Calculated properties

At the Stillinger-Weber (force field) level, Cd₅ZnS₅Te (#156) shows a V/N of 25.2 Å^3/atom.

At the rev-vdW-DF2 level, N (Cmcm) (at 3 GPa) shows a theoretical minimum direct band gap of 6.329 eV. Experimentally, N2 (Pa-3) has an optical gap of 8.5 eV (film, 6 K, VUV absorption).

At the r2SCAN level, BaPd3Ge (Imma) shows a ΔEf of -0.66 eV atom⁻¹.

At the PBEsol level, K2SrSb2O7 (I4/mmm) shows a bulk elastic modulus of 94 GPa.

According to r2SCAN+rVV10, CdAt₂ (#186) has a density of 7.583 g/cm^3, an average nearest-neighbor distance of 3.091 Å, a unit-cell parameter a of 4.361 Å, a c-axis lattice parameter of 14.16 Å and a ⟨dNN⟩ (Cd site, 6-fold coordination) of 3.091 Å.

According to rVV10, Zn₈Te₃Se₅ (#8) has a unit-cell parameter a of 14.27 Å, a b of 8.396 Å, a c-axis lattice parameter of 8.434 Å, a density of 5.241 g/cm^3, an average nearest-neighbor distance of 2.532 Å and an angle β between the conventional lattice vectors a and c of 125.3 degrees.

According to MS2, MgZnTe₂ (#156) has a theoretical band gap of 1.81 eV.

According to r2SCAN, scheelite SrWO₄ ((110) in-plane biaxial strain of -1.2%) has a strain energy Es of 2.191 meV/atom and an average in-plane stress (σxx + σyy)/2 (tensile > 0) of -1.612 GPa.

At the BEEF-vdW level, WGe₂ (#139) shows an electronic density of states near the Fermi level (within about 0.2 eV) of 0.303 states/eV per atom, an average vF of 4.489 10⁵ m/s and an energy relative to the P6222 phase of -85.18 meV/atom.

According to r2SCAN0, AuZnInSe₃ (#9) (P1 ordering, 71% unlike pairs) (remark: doubtful: it includes the strain energy of another functional's geometry) has a ΔE vs. Cm order of -1.800 meV/atom.

At the HSE06 level, Al₂GeSe (#122) ((001) in-plane biaxial strain of -1.6%) shows an electron effective mass of 0.33 m₀.

At the PET-OMat-S (machine-learned potential) level, Re₃Si₂Te₆ (#163) (remark: without LO-TO splitting) shows a highest phonon wavenumber at q = 0 (without LO–TO splitting) of 289 1/cm.

According to HSE06, tetragonal YNbO4 (I41/a) (+2% biaxial strain in the (001) plane) has an absorption edge at α = 10 μm⁻¹ of 5.701 eV, a R at 589 nm of 12.62 %, a refractive index at 589 nm of 2.102, a 589 nm extinction coefficient of 0.000, a refractive index at 193 nm of 2.821 and a 193 nm extinction coefficient of 0.872.

At the r2SCAN level, Ru2CoNiSi4 (Cmmm) (+0.5% biaxial strain in the (010) plane) shows a V/N of 11.7 Å^3/atom.

According to HSE06, TiSiGe (Amm2) (+1.5% biaxial strain in the (010) plane) has a theoretical band gap of 0.00 eV.

At the PBEsol level, Zn₃N₂ (#164) shows a V/N of 10.8 Å^3/atom.

At the PBEsol level, CaMg5As4 (P-3m1) shows a ΔEf of -0.77 eV atom⁻¹.

At the optB88-vdW level, NiSi (#12) shows a V/N of 12.3 Å^3/atom. Experimentally, NiSi (Pnma) has a volume of 12.10 Å³/atom (diffraction).

At the PBEsol+DMFT level, CoFe₃PdNi₃ (#44) shows a theoretical band gap of 0.00 eV.

According to MACE-MPA-0 (machine-learned potential), Ni6ZnPb (P-6m2) (remark: without LO-TO splitting) has a highest phonon wavenumber at q = 0 (without LO–TO splitting) of 236 1/cm.

According to r2SCAN, Sc₂TaNbO₈ (#30) ((001) in-plane biaxial strain of -1.2%) has a unit-cell parameter a of 4.968 Å, a b of 4.480 Å, a c-axis lattice parameter of 12.32 Å, a density of 5.956 g/cm^3, an average nearest-neighbor distance of 1.958 Å and a shortest bond length from Nb to its first coordination sphere of 1.889 Å.

According to PBEsol, TaFeAgO6 (P312) has a V/N of 11.2 Å^3/atom.

According to r2SCAN, HfMoZr4N6 (Pm) has an electronic density of states near the Fermi level (within about 0.4 eV) of 0.315 states/eV per atom.

At the SevenNet-0 (machine-learned potential) level, RhNi₃Al₄ (#123) shows a VRH shear modulus G of 31.63 GPa, a VRH Young's modulus of 89.09 GPa, an elastic stiffness constant C11 of 177.7 GPa, an elastic stiffness constant C12 of 155.9 GPa, an elastic stiffness constant C13 of 152.4 GPa and an elastic stiffness constant C33 of 180.9 GPa.

At the TASK level, normal spinel MgAl₂O₄ shows a hole conductivity effective mass (directional harmonic mean) of 2.766 m₀.

According to rev-vdW-DF2, LiGeBiSe₃ (#156) has a hole conductivity effective mass (directional harmonic mean) of 0.762 m₀, a VRH shear modulus G of 23.12 GPa, a VRH Young's modulus of 58.31 GPa, an elastic stiffness constant C11 of 83.24 GPa and an elastic stiffness constant C12 of 26.19 GPa.

According to HSE06, HfFe₄Zr (#216) (+2% [001] uniaxial strain) has a theoretical band gap of 0.00 eV.

At the HSE06 level, SrCu2O3 (Pmmn) (at 5 GPa) shows an electronic density of states near the Fermi level (within about 0.4 eV) of 0.200 states/eV per atom.

According to HSE06, Cd₄AsSe₂I (#39) has a density of 5.359 g/cm^3, an average nearest-neighbor distance of 2.648 Å, a unit-cell parameter a of 8.949 Å, a b of 8.953 Å and a c-axis lattice parameter of 12.52 Å.

At the CAM-B3LYP level, Ga₅AlB₂N₈ (#156) (at 6 GPa) shows a theoretical band gap of 7.39 eV.

According to PET-MAD-S 1.6 (machine-learned potential), TiTa₂W₈ (#12) has a bulk elastic modulus of 207 GPa.

According to MACE-MPA-0 (machine-learned potential), Ag₂AuAl (#123) has an elastic stiffness constant C44 of 28.92 GPa, a Poisson's ratio νH in the Hill approximation of 0.394, a longitudinal wave speed cL in a polycrystal of 3.331 km s⁻¹, a shear sound speed (polycrystalline) of 1.395 km s⁻¹ and a Debye temperature ΘD from the average sound velocity of 182.1 K.